r²SCAN0 gives ytterbium (Yb) (Fm-3m, #225) a volume of 43 Å³/atom. In the lab, Yb (P63/mmc) shows a volume of 41.63 Å³/atom (diffraction).
vdW-DF3-opt2 gives monazite-type strontium selenate a lattice constant a of 6.871 Å, a lattice constant b of 7.352 Å, a lattice constant c of 8.665 Å and a cell angle β of 127.13 degrees. As measured, SrSeO4 (P21/c) has b = 7.34 Å (single crystal, single-crystal X-ray diffraction, on the paper's own axes).
optB88-vdW gives CsNbB2O6 (Pmn21) a calculated band gap of 3.2 eV.
B3LYP predicts that Ba2BiInS5 (Cmc21, #36) (geometry optimized at the r²SCAN+rVV10 level) has a calculated least direct gap of 3.06 eV.
r2SCAN predicts that PbCuAsS3 (Pmn21, #31) has an energy of formation of -0.4 eV/atom.
HSEsol gives YbVO4 (I41/amd) a net moment of 0.2 μB/atom.
vdW-DF2 gives K2Au2SnS4 (P-1, #2) a lattice constant a of 7.495 Å, a lattice constant b of 8.423 Å, a lattice constant c of 9.582 Å, a cell angle α of 71.53 degrees, a cell angle β of 82.71 degrees and a cell angle γ of 68.87 degrees.
PBE0 predicts that full-Heusler Ni2TiSn has a lattice constant a of 6.053 Å. Measurements on it find a = 6.089 Å (diffraction).
revTPSS predicts that zinc-blende aluminium nitride has a calculated least direct gap of 4.07 eV. Experiment gives AlN (F-43m) a smallest direct gap of 5.93 eV (film, spectroscopic ellipsometry).
r²SCAN+D4 predicts that BaV6O11 (P63/mmc) has an elastic constant C33 of 297 GPa, an elastic constant C44 of 98.6 GPa and an elastic constant C66 of 91.0 GPa.
r²SCAN+D4 predicts that rock-salt rubidium iodide (Fm-3m, #225) has a static permittivity of 5. In experiments on it, the static permittivity is 4.9.
r²SCAN with independent particles and HSE06's gap, at long wavelengths gives fluorite CdF2 (Fm-3m) (on the r2SCAN structure) a refractive index of 1.59 and a birefringence of 0.000. Experiment gives it a refractive index of 1.576 (fluorite, single crystal, at 589 nm).
optB86b-vdW predicts that antifluorite dilithium oxide has an energy of formation of -2.0 eV/atom. When Li2O (Fm-3m) is measured, the formation enthalpy is -598 kJ/mol (298 K, Kubaschewski thermochemical tables).
HSE06 gives caesium tetrachlorocuprate (Cs2CuCl4) (Pnma, #62) a volume of 35 Å³/atom. Experimentally, it has a volume of 32.85 Å³/atom (diffraction).
HSE06 predicts that zircon-type yttrium orthoarsenate has a volume of 13 Å³/atom. Measurements on it find a volume of 12.40 Å³/atom (diffraction).
r²SCAN+D4 gives Ca2Mg5Si8O22(OH)2 (C2/m, #12) a static permittivity of 6. When it is measured, the static permittivity is 7.6 (tremolite).
revPBE+D3 predicts that rock-salt europium sulphide (Fm-3m, #225) has a net moment of 3.5 μB/atom. In experiments on it, the net moment is 3.5 μB/atom (roughly, at a low temperature, by SQUID magnetometry, on a sintered polycrystal).
PBEsol predicts that portlandite calcium dihydroxide has an elastic constant C33 of 48.8 GPa, an elastic constant C44 of 10.5 GPa and an elastic constant C66 of 36.1 GPa. As measured, Ca(OH)2 (P-3m1) has a C33 of 33.6 GPa (portlandite, single crystal, Brillouin spectroscopy), a C44 of 12 GPa (single crystal, Brillouin scattering) and a C66 of 31.55 GPa (portlandite).
r²SCAN+D4 gives manganese metagermanate (MnGeO3) (Pbca, #61) a volume of 12 Å³/atom. In experiments on it, the volume is 12.07 Å³/atom (diffraction).
vdW-DF-cx predicts that L12 ScRh3 has a net moment of 0.0 μB/atom.
r²SCAN+D4 gives gamma'-MoC (P63/mmc) an energy of formation of 0.0 eV/atom. Experiment gives MoC (phase not stated) a formation enthalpy of -2 kcal/mol, or -0.0434 eV/atom (298 K).
PBE gives Cd4As2I3 (Pa-3) a calculated least direct gap of 1.19 eV.
LDA gives 1:2 ordered perovskite barium magnesium niobium oxide an energy of formation of -3.3 eV/atom.
OFR2 gives half-Heusler ZrCoSb (F-43m, #216) a lattice constant a of 6.043 Å. Measurements on it find a = 6.068 Å (MgAgAs type (half-Heusler)).